DFT results

compound & space group & system & observed & method & remark & result \\
\hline
B$_{4}$GeZn & Pmmm & external pressure of 9 GPa & - & DFT-PBE & - & calculated E$_{g}$ 0.00 eV \\
cubic BaTiO$_{3}$ & No. 221 & -2% uniaxial deformation along [001] & unstrained BaTiO3 (Pm-3m): volume 12.86 Å³/atom (diffraction) & rigid-ion Morse (force field) & - & volume per atom 12.8 A^3/atom \\
KScTi2O6 & Amm2 & - & - & DFT-PBEsol & - & m$_{h}$* (harmonic average over directions) 1.608 mₑ \\
half-Heusler ZrNiGe & - & - & - & DFT-PBEsol & - & volume per atom 16.4 A^3/atom \\
Lu2LaAlO6 & I4/m & - & - & revPBE & doubtful: it includes the strain energy of another functional's geometry & formation energy per atom -2.73 eV per atom \\
WMo$_{3}$Te$_{8}$ & No. 6 & - & - & PBE+D3(BJ) & - & unit-cell edge length a 6.312 Å; b-axis lattice constant 3.475 Å; lattice parameter c 13.37 Å; ρ 8.473 g/cm^3; average nearest-neighbour interatomic distance 2.734 Å; lattice parameter β (conventional cell) 94.04 degrees \\
KLaHfTiO6 & Pmm2 & -1.2% biaxial strain in the (100) plane & - & DFT-PBEsol & - & volume per atom 12.6 A^3/atom \\
PbF$_{4}$ & No. 139 & at a pressure of 8 GPa & - & vdW-DF-cx & - & calculated E$_{g}$ 1.26 eV \\
VZnAl$_{4}$ & No. 182 & - & - & DFT-PBE & - & unit-cell edge length a 4.905 Å; lattice parameter c 8.933 Å \\
IrPd$_{2}$NiGe$_{2}$ & No. 115 & -1.2% uniaxial deformation along [100] & - & MACE-MPA-0 (machine-learned potential) & - & volume per atom 14.9 A^3/atom \\
NaAgClBr & R3m & +1.5% biaxial strain in the (0001) plane & - & DFT-PBEsol & - & lowest optical phonon frequency at Γ (imaginary shown as negative) 70.68 cm⁻¹; mean high-frequency relative permittivity 3.869 \\
C & - & sheet, +1.2% biaxial strain in its plane & - & SevenNet-0 (machine-learned potential) & - & lowest optical phonon frequency at Γ (imaginary shown as negative) 849.4 cm⁻¹ \\
CuSe & No. 129 & - & - & r²SCAN+rVV10 & doubtful: it includes the strain energy of another functional's geometry & energy difference ΔE with respect to the P63/mmc phase 55.46 meV atom⁻¹ \\
TiTa2Al9 & Fmmm & +0.5% biaxial strain in the (001) plane & - & DFT-PBEsol & - & calculated E$_{g}$ 0.00 eV \\
CuMgSe$_{2}$ & No. 160 & -2% uniaxial deformation along [0001] & - & DFT-PBEsol & - & volume per atom 22.7 A^3/atom \\
wurtzite GaN & - & -1% uniaxial deformation along [0001] & unstrained GaN (P63mc): highest zone-centre phonon 692 cm⁻¹ (300 K, inelastic x-ray scattering) & DFT-PBEsol & without LO-TO splitting & ω$_{max}$(Γ) 689 cm⁻¹ \\
HfRe2 & P63/mmc & - & - & DFT-r2SCAN & - & volume per atom 17.0 A^3/atom \\
HfTiZr2O8 & P-42m & +1.5% uniaxial strain along [001] & - & DFT-r2SCAN & doubtful & m$_{h}$* (harmonic average over directions) 2.721 mₑ \\
wurtzite CdSe & P63mc & - & electron mass 0.13 m_e (at Γ) & DFT-PBEsol & - & electron effective mass m* 0.05 mₑ \\
PdNi$_{3}$Si$_{4}$ & No. 146 & - & - & DFT-PBE & - & formation energy per atom -0.36 eV per atom \\
SiO2 & P6222 & -0.5% uniaxial strain along [0001] & - & DFT-r2SCAN & - & total energy per atom referenced to zero strain 0.142 meV atom⁻¹; axial stress under uniaxial loading (tensile positive) -0.523 GPa \\
beta-MnO2 & P42/mnm & +2% uniaxial strain along [001] & unstrained MnO2 (β, P42/mnm): band gap 0.26 eV & DFT-PBEsol & - & calculated E$_{g}$ 0.00 eV \\
CdAl$_{2}$O$_{4}$ & No. 160 & - & - & MACE-MPA-0 (machine-learned potential) & without LO-TO splitting & ω$_{max}$(Γ) 681 cm⁻¹ \\
Al$_{7}$N$_{4}$P$_{3}$ & No. 160 & - & - & PET-MAD-S 1.6 (machine-learned potential) & - & elastic stiffness coefficient c$_{44}$ 57.84 GPa \\